First-principles data

| crystal | space group | theory | mean atomic volume [Å³ per atom] | expt. |
|---|---|---|---|---|
| Li3RuO3 | P1 | r2SCAN meta-GGA | 8.7 | - |
| GaMo2O6 | P42/mnm | DFT (PBEsol) | 10.5 | - |
| BiW3O9 | P6/mmm | r2SCAN meta-GGA | 13.8 | - |
| Ag2CoBr4 | I-42m | r²SCAN+U+rVV10 | 29.1 | - |
| CeTe | Pm-3m | DFT (PBE) | 29.2 | CeTe (Fm-3m): volume = 31.95 Å³/atom (diffraction) |
| Cs2KTiF6 | Immm | r²SCAN+U | 18.9 | Cs2KTiF6 (Fm-3m): volume = 18.93 Å³/atom (diffraction) |
| CuMnO3 | Cmc21 | r2SCAN meta-GGA | 9.4 | - |
| NaFe2F5 | P21/m | DFT (PBE) | 12.4 | - |
| NaIr2P2 | P3121 | r2SCAN meta-GGA | 17.5 | - |
| PrThAsTe | R3m | r²SCAN+rVV10 | 29.7 | - |
| LuO(OH) | R3m | r²SCAN+D4 | 11.9 | - |
| Ca3IrSi | Pmc21 | DFT (PBE) | 25.7 | - |